Computed values

When CaCr4O8 [R-3m] (on the lattice of CaV4O8) is calculated with PBEsol, the net magnetic moment μ is 0.77 μ_B/atom. We ran PBE on ScYSi2O7 [C2] and found that its volumetric mass density is 3.662 g/cm3, its average nearest-neighbor distance ⟨d_NN⟩ is 1.739 angstrom, its a-axis length is 6.748 angstrom, its lattice parameter b is 8.768 angstrom, its c lattice constant is 4.731 angstrom and its conventional unit cell angle β is 101.9 degrees. We ran PBEsol on Ca2TiVO6 (calcium titanium vanadium oxide) [P4/mmm] and found that its density of states N(E) averaged over approximately E_F ± 0.2 eV is 0.255 states/eV per atom, its spin polarization near E_F is 32.20 % and its max. atomic spin moment m_s is 0.358 μB. When MgTiO3 (magnesium titanium oxide) [C2/m] is calculated with SevenNet-0 (machine-learned potential) (remark: without LO-TO splitting), the highest-frequency Γ mode without LO–TO splitting is 823 cm-1. In the lab, MgTiO3 (R-3) shows a highest zone-centre phonon of 714 cm⁻¹ (powder, 293 K, Raman spectroscopy). We ran r2SCAN on InNbC2 [P63mc] and found that its cell volume per atom is 15.4 Å^3/atom. We ran PET-MAD-S 1.6 (machine-learned potential) on cubic BaTiO3 [Pm-3m] and found that its cell volume per atom is 12.7 Å^3/atom. Experiment gives BaTiO3 (Pm-3m) a volume of 13.61 Å³/atom (diffraction). When BaMnO3 (barium manganese oxide) [P63mc] (spin polarization neglected) is calculated with PBEsol, the a-axis length is 5.596 angstrom, the c lattice constant is 4.720 angstrom, the volumetric mass density is 6.235 g/cm3 and the average nearest-neighbor distance ⟨d_NN⟩ is 2.059 angstrom. In the lab, BaMnO3 (P63mc) shows a = 5.7, c = 4.816 Å (powder X-ray diffraction). In the lab, BaMnO3 (α, BaNiO3 type, P63mc) shows a density of 6.06 g/cm³ (pycnometry). We ran PBEsol on Co4GeSi3 [R3] (biaxially strained by -1.5% in the (0001) plane) and found that its strain energy is 6.512 meV atom⁻¹ and its average of the two in-plane principal stresses (tension taken as positive) is -6.472 GPa.